Computed values

CoFe2(AsO4)2(OH)2·4H2O (space group P21/c) was studied in r2SCAN+U shifted to the HSE06 gap, where its optical absorption edge at 1 μm⁻¹ (direct transitions only) equals 3.29 eV, its theoretical absorption onset relative to the band gap equals 0.30 eV, its optical absorption edge at 10 μm⁻¹ (direct transitions only) equals 3.85 eV, its α at 589 nm (direct transitions only) equals 0.00 per μm and its theoretical maximum power conversion efficiency of a 0.5 μm thick solar cell from direct absorption equals 2.5 %.
KPH2Cl8 (space group P-1) was studied in HSE06, where its theoretical electronic band gap equals 3.34 eV.
YbH2 (space group Pnma) was studied in r2SCAN, where its B/G equals 1.43, its compressional wave velocity equals 3.62 km/s, its transverse speed of sound equals 2.18 km/s, its average sound velocity equals 2.41 km/s, its θ_Debye equals 323 K and its minimum lattice thermal conductivity κ_min equals 0.90 W/m·K.
AgZn2F5 (space group Cmcm) was studied in GW (G0W0@r2SCAN), where its theoretical smallest direct gap equals 4.90 eV, its quasiparticle weight at the valence band maximum equals 0.80, its quasiparticle residue at the bottom of the conduction band equals 0.86, its theoretical SOC-corrected band gap equals 4.85 eV and its theoretical direct gap E_g,dir with spin-orbit coupling included equals 4.85 eV.
Within r2SCAN, AgHgVO4 (space group C2) is found to have a formation energy of -1.42 eV per atom.
Na2PuS3 (space group C2/m) was studied in r2SCAN, where its b-axis hole effective mass equals 0.58 mₑ, its hole mass m_h at 5 degrees from [101] equals 5.0 mₑ and its hole mass m_h at 4 degrees from [10−1] equals 5.7 mₑ.
Within r2SCAN, Mg3PtZn (space group Pmmn) is found to have a 5d orbital population per Pt atom (occupied states) of 9.5, a Pt 5d-band center vs. E_F (occupied states) of -3.54 eV, a 3d orbital population per Zn atom (occupied states) of 10 and a Zn 3d-band center vs. E_F (occupied states) of -7.56 eV.
Within r2SCAN+U shifted to the HSE06 gap, LiFe(SeO4)Cl (space group P21/m) is found to have a n_∞ of 1.80, an electronic contribution to the dielectric constant of 3.23, a refractive index at 589 nm of 1.83, a birefringence in the long-wavelength limit of 0.068, an optical birefringence at 589 nm of 0.074 and an Abbe's number of 31.
Within r2SCAN, Tb6Co2Ga (space group Immm) (remark: 4f moments left out) is found to have a log-log slope of magnetic moment versus volume of 5.38 and a bulk modulus of elasticity of 55.1 GPa.
CuCd(SeO3)2 (space group P21/c) was studied in r2SCAN, where its electron effective mass m* equals 50.00 mₑ.
Within r2SCAN, Y2GeSi2 (space group Immm) is found to have an average Bader charge of Y of 1.60 e, an average Bader charge of Ge of -0.75 e and an average Bader charge of Si of -1.23 e.
Within r2SCAN+rVV10, ordered Mg0.5Cd0.5Te (space group Cm) is found to have an elastic constant C11 of 65.0 GPa, an elastic constant C12 of 26.4 GPa, an elastic constant C13 of 30.1 GPa, an elastic constant C22 of 62.4 GPa, an elastic constant C23 of 33.3 GPa and an elastic constant C33 of 57.2 GPa.
Within r2SCAN+rVV10, SrOsCl6 (space group R-3m) is found to have a Néel temperature of 41 K, a T_MF of 60 K, a Curie–Weiss temperature of -84 K, an energy width of the spin-wave spectrum of 16 meV, a spin-wave velocity v_sw (maximum) of 8.9 km/s and a spin-wave velocity along the slowest direction of 6.5 km/s.
Sr2Rh2CuGe3 (space group Amm2) was studied in r2SCAN, where its B_0 equals 89 GPa.
Within r2SCAN+rVV10, RbNaSe (space group P4/nmm) is found to have a theoretical smallest direct gap of 2.63 eV.
Cs2PdBr2F4 (space group I4/mmm) was studied in r2SCAN+rVV10, where its hole effective mass in the ab plane equals 2.8 mₑ and its hole effective mass along the c axis equals 1.2 mₑ.
Within r2SCAN, Nb5Ni4As4 (space group I4/m) is found to have a cell volume per atom of 14.5 A^3/atom.
YCu2Sn2 (space group P4/nmm) was studied in r2SCAN, where its plasma energy ħω_p equals 4.72 eV, its RMS Fermi velocity equals 7.13 ×10⁵ m/s, its λ × ρ_0 equals 16.5 ×10⁻¹⁶ Ω m², its lowest free-carrier plasma energy equals 4.08 eV, its maximum Drude plasma frequency equals 5.01 eV and its resistivity–mean free path product along the best axis equals 15.0 ×10⁻¹⁶ Ω m².
Within r2SCAN, Ca3AgZn8 (space group R3m) is found to have a formation energy of -0.23 eV per atom.
Within r2SCAN, MgIrB (space group P6222) is found to have a volume-specific absorption cross-section σ_abs/V of a small sphere in H₂O (400–700 nm) of 11 μm²/μm³ and a volume-specific absorption cross-section σ_abs/V of a small sphere in H₂O (700–1350 nm) of 5.0 μm²/μm³.
Ba2OTe (space group P4/nmm) was studied in r2SCAN+rVV10, where its theoretical electronic band gap equals 2.10 eV. In the lab, it shows a band gap of 2.93 eV (single crystal, optical absorption edge).
RbYGeS4 (space group P21/m) was studied in r2SCAN+rVV10 shifted to the HSE06 gap, where its n_∞ equals 2.19, its electronic contribution to the dielectric constant equals 4.78, its refractive index at 589 nm equals 2.27, its birefringence in the long-wavelength limit equals 0.096, its optical birefringence at 589 nm equals 0.118 and its Abbe's number equals 18.
PbV4Se8 (space group C2/m) was studied in r2SCAN, where its theoretical SOC-corrected band gap equals 0.00 eV.
Within r2SCAN+rVV10 shifted to the HSE06 gap, AuAlS2 (space group C2/c) is found to have a real part of the refractive index for E ∥ b at 589 nm of 2.14, a n(589 nm) at 15° from c of 2.23 and a refractive index n at 16° from [100] (λ = 589 nm) of 2.49.